First-principles data

Cs2LuTa2O8 (cesium lutetium tantalum oxide) [P4/mmm, no. 123] / SevenNet-0 (machine-learned potential) / mean atomic volume: 17.7 Å^3/atom
Ge2Bi2Te5 [R3m, no. 160], +2.25% biaxial strain parallel to (0001) / DFT (LDA) / strain energy: 7.555 meV atom⁻¹ / average in-plane stress (tensile positive): 1.717 GPa
La4Rh3 intermetallic [I-43d, no. 220], +1% biaxial strain parallel to (110) / DFT-PBE / mean atomic volume: 26.5 Å^3/atom; vs measured: unstrained La4Rh3 (I-43d): volume 25.70 Å³/atom (diffraction)
rock-salt ScN / r2SCAN+rVV10 / mean atomic volume: 11.4 Å^3/atom; vs measured: volume 10.94 Å³/atom (diffraction)
alpha-MnS [Fm-3m, no. 225] / DFT-PBE (remark: not the ground state) / magnetization M: 2.25 μ_B/atom
Ta3NbO10 (tantalum niobium oxide) [Pm, no. 6], -0.8% biaxial strain parallel to (001) / DFT (LDA) / harmonic mean of the directional hole effective masses: 2.019 m0 / strain energy: 2.236 meV atom⁻¹ / average in-plane stress (tensile positive): -3.477 GPa
VWO5 (vanadium tungsten oxide) [I4mm, no. 107], fixed IrWO5 cell / DFT-PBEsol / average DOS within approximately ±0.2 eV of the Fermi level: 0.339 states/eV per atom
Cd4MnS5 (cadmium manganese sulfide) [R3m, no. 160], -2% biaxial strain parallel to (0001) / DFT (LDA) / magnetization M: 0.50 μ_B/atom
Be2CrCo [Fm-3m] / DFT-PBE / average DOS within approximately ±0.2 eV of the Fermi level: 0.868 states/eV per atom / ⟨vF⟩: 3.487 10⁵ m/s / degree of spin polarisation around EF: 16.95 % / maximum local spin moment: 2.160 μ_B
orthorhombic NbPO5 [Pnma], -1% uniaxial strain along [100] / DFT-PBEsol / longest P bond length in the first coordination shell: 1.541 Å / mean transverse strain ε_trans: 0.345 %
Cu2InGaO4 (copper indium gallium oxide) [P-3m1, no. 164], -2.4% biaxial strain parallel to (0001) / DFT-PBEsol / unit cell dimension a: 3.062 Å / lattice parameter c: 11.69 Å / crystallographic density Dx: 6.569 g/cm3 / avg. NN distance rNN: 1.897 Å / minimum first-shell coordination distance d_min of In: 2.132 Å / longest In bond length in the first coordination shell: 2.132 Å
1T-HfSe2 [P-3m1] / PET-MAD-S 1.6+D3(BJ) (machine-learned potential) / mean atomic volume: 25.1 Å^3/atom
Ta5NbN3 (tantalum niobium nitride) [Cm, no. 8] / PET-MAD-S 1.6 (machine-learned potential) / lowest q = 0 optical phonon frequency ν_opt (minus sign if imaginary): 90.54 cm-1
PrFeTl intermetallic [Pnma, no. 62] / DFT-PBE / formation enthalpy: 0.09 eV/atom
Sc2GaAlO6 (scandium gallium aluminum oxide) [Cm, no. 8], under uniaxial strain of -1.5% in the [100] direction / MACE-MPA-0 (machine-learned potential) / strain energy: 1.022 meV atom⁻¹ / longitudinal stress in uniaxial tension (+) or compression (−): -1.956 GPa
Sb [Pm-3m] / PBEsol+D3(BJ) / mean atomic volume: 27.4 Å^3/atom; vs measured: volume 31.55 Å³/atom (diffraction)
HfPtS2Se2, sheet, +0.8% biaxial strain in its plane / PBE0@PBE / calculated Eg: 1.98 eV
Sn2MgCdCu4S8 [P-42m, no. 111] / PET-OMat-S (machine-learned potential) / compression modulus: 63 GPa
Ta3N5 (tantalum nitride) [Imm2, no. 44], -3% biaxial strain parallel to (001) / DFT (LDA) / electron band mass: 1.00 m0
KBiZr2O6 [Pmm2], +3.6% uniaxial strain along [010] / DFT-PBE / strain energy: 8.323 meV atom⁻¹ / longitudinal stress in uniaxial tension (+) or compression (−): 4.944 GPa
Li2IrO3 (lithium iridium oxide) [C2/m, no. 12], under uniaxial strain of +3% in the [001] direction / vdW-DF-cx / magnetization M: 0.17 μ_B/atom
CdPb3SeTe3 [Amm2, no. 38] / DFT-PBEsol / longest Te bond length in the first coordination shell: 3.394 Å
Mg4Bi2O9 [P-3c1] / PET-MAD-S 1.6 (machine-learned potential) / G_Hill: 77.97 GPa / E_VRH: 197.6 GPa / elastic stiffness constant C11: 258.3 GPa / elastic stiffness constant C12: 99.96 GPa / elastic stiffness constant C13: 79.62 GPa / elastic stiffness constant C33: 238.9 GPa
TaSn2Se6 (tantalum tin selenide) [P-3m1, no. 164], +1% biaxial strain parallel to (0001) / PBE+D3(BJ) / calculated Eg: 0.00 eV
PtS (platinum sulfide), isolated sheet / r2SCAN+rVV10 / vacuum work function: 5.50 eV
Ba2SbNbO6 [Pmm2] / rev-vdW-DF2 / mean atomic volume: 15.2 Å^3/atom
Cr2Tl intermetallic [I4/mmm, no. 139], biaxially strained by +3% in the (001) plane, cell otherwise fixed / DFT-PBEsol / lowest q = 0 optical phonon frequency ν_opt (minus sign if imaginary): 98.83 cm-1
BAs [Fmm2, no. 42] / rev-vdW-DF2 / crystallographic density Dx: 3.782 g/cm3 / avg. NN distance rNN: 1.955 Å / unit cell dimension a: 3.393 Å / lattice parameter c: 5.859 Å / average distance from the As site to its 3 nearest neighbors: 1.956 Å; vs measured: BAs (zincblende, F-43m): density 5.22 g/cm³ (300 K)
GeSe, isolated sheet / DFT (r2SCAN) / calculated minimum direct band gap: 1.037 eV
C54 TiSi2 [Fddd, no. 70], +1.2% biaxial strain parallel to (001) / MACE-MPA-0 (machine-learned potential) / strain energy: 3.324 meV atom⁻¹ / average in-plane stress (tensile positive): 3.154 GPa
IrSi2 [Fm-3m], +1.2% uniaxial strain along [001] / AM05 / average DOS within approximately ±0.2 eV of the Fermi level: 0.342 states/eV per atom / ⟨vF⟩: 8.125 10⁵ m/s
monoclinic ZrO2 [P2_1/c, no. 14], -1% biaxial strain parallel to (001) / DFT-PBE / calculated minimum direct band gap: 3.635 eV; vs measured: unstrained ZrO2 (monoclinic, P21/c): smallest direct gap 5.3 eV (electron energy loss spectroscopy)